compound, symmetry, method, remark, formation energy from the elements [eV atom⁻¹], measured
CaZn3O4, #215, DFT (PBE), -, -1.8, -
EuGe2-type calcium disilicide, #164, DFT (PBEsol), -, -0.4, "CaSi2 (6-layer polytype, R-3m): formation enthalpy -113.4 kJ/mol (powder, 298 K, Knudsen effusion mass spectrometry and microbalance)"
InGa2Sb3, #119, PBE+D3(BJ), -, -0.1, -
HfRuNiSi2, #119, DFT (PBEsol), -, -0.8, -
TiNb2Ru3, P4/mmm, DFT (PBE), doubtful: it includes the strain energy of another functional's geometry, -0.4, -
RuIr, #123, r2SCAN meta-GGA, doubtful: it includes the strain energy of another functional's geometry, 0.0, -
cooperite (platinum(II) sulfide), -, r2SCAN meta-GGA, -, -0.5, "formation enthalpy -20.18 kcal/mol, or -0.4375 eV/atom (298 K)"
wurtzite beryllium oxide, #186, DFT (PBEsol), -, -2.8, "formation enthalpy -143.1 kcal/mol, or -3.103 eV/atom (298 K)"
InAuPdSn, P3m1, DFT-LDA, -, -0.4, -
B2AsN, #115, r2SCAN meta-GGA, doubtful, 0.0, -
SiSn, #44, r2SCAN+rVV10, -, 0.2, -
BeZnSeTe, R3m, DFT-LDA, -, -0.5, -